Simulation summary

Formula  Space group  System  Method  Remark  Result  experimental value
HfCdMg5O8  Immm, No. 71  -  r2SCAN+D3(BJ)  doubtful: it includes the strain energy of another functional's geometry  ΔH_mix relative to Mg6HfO8 (Fm-3m) and Cd6HfO8 (Fm-3m) 34.33 meV atom⁻¹  -
Li5HF4  R-3m, No. 166  -  r²SCAN  -  directional harmonic mean hole mass ⟨1/mh*⟩⁻¹ 1.559 m_e  -
Sn2PbSi5  P-42m  -  PBEsol+SOC  -  N(E) within ~0.2 eV of EF 0.027 states/eV per atom  -
Zn2Mg2S3Se  Pm, No. 6  +0.8% uniaxial strain parallel to [010]  GGA-PBEsol  -  strain energy 0.282 meV atom⁻¹; uniaxial stress σ (positive in tension) 0.519 GPa  -
D022 Pt3Ta  -  -  r²SCAN  -  N(E) within ~0.2 eV of EF 0.356 states/eV per atom; Fermi-surface average of vF 5.641 10⁵ m/s  -
Pt4Pd6LiZn  I4/mmm  -  r²SCAN  -  N(E) within ~0.4 eV of EF 1.075 states/eV per atom  -
ZrIrSb  F-43m  -  r²SCAN  -  frequency of the lowest Γ-point optical mode (negative values denote imaginary frequencies) 169.3 cm⁻¹; average lattice thermal conductivity at room temperature 19.29 W/(m K); κl,avg (300 K, no isotope scattering) 19.94 W/(m K)  thermal conductivity 9.3 W/(m K) (polycrystal, 97% dense, 300 K, laser flash)
AuCa2N  R3m, No. 160  -  r²SCAN  -  mean atomic volume 20.2 A^3/atom  AuCa2N (Cmcm): volume 19.89 Å³/atom (diffraction)